Computed values

crystal; symmetry; system; theory; remark; result; measured
Ba2Ta7O9S; No. 129; -; DFT (r2SCAN); -; "density 10.34 g/cm³; formation energy with respect to competing phases 65 meV/atom; atomisation energy per atom 7.10 eV per atom; total density of states (TDOS) at E_F 0.14 per eV per atom"; -
Li12Cu10Te11; No. 5; -; DD-r2SCANH with spin-orbit coupling; -; calculated energy band gap 1.99 eV; -
ZnVO3F; No. 12; -; r2SCAN+rVV10; -; calculated energy band gap 2.86 eV; -
ZnI2; P1; Te on I's site; the study of a defect (r2SCAN+rVV10, against HSE06's band edges, with one trapped carrier's self-interaction removed); -; ΔE_f of the defect at midgap under optimal growth conditions for its formation 0.21 eV; -
FeGa(AsO4)2; No. 82; neutral O monovacancy, in the oxygen-rich limit; r2SCAN+U; -; E_f 2.73 eV; -
YMg3(AsO4)(SO4)3; No. 115; -; hybrid DFT (HSE06); -; calculated energy band gap 6.84 eV; -
cubic Laves phase NbCr2; -; -; DFT (r2SCAN); -; incompressibility 243 GPa; bulk modulus = 229.4 GPa (experiment quoted from Chu et al. 1995)
(211) L21 ScAg2In surface; -; -; DFT (r2SCAN); -; electron work function 3.93 eV; -
(102) TiReSi4 surface; No. 123; -; DFT (r2SCAN); -; surface formation energy 1.86 J m-2; -
Cu2ZnSiSe4; Pmn21; -; DFT (r2SCAN); -; calculated energy band gap 0.92 eV; band gap = 2.35 eV (roughly, a direct gap, at room temperature, by electrolyte electroreflectance, on a single crystal)
ordered K0.5Na0.5CuTe0.5S0.5; No. 59; Ni substituting for Cu; r2SCAN, against HSE06's band edges; -; "donor depth below E_c 2.11 eV; acceptor level position above E_v 1.80 eV; min(E_T − E_V, E_C − E_T) for the deepest defect level 0.64 eV; peak emission energy E_em of the defect 1.49 eV; classical capture barrier 1.75 eV"; -
InO(OH); Pmn21; (010) surface; r2SCAN+rVV10; about 1.2 eV more on a face of like energy; "IE (semilocal DFT) 5.58 eV; semi-local DFT electron affinity (EA) 2.90 eV"; -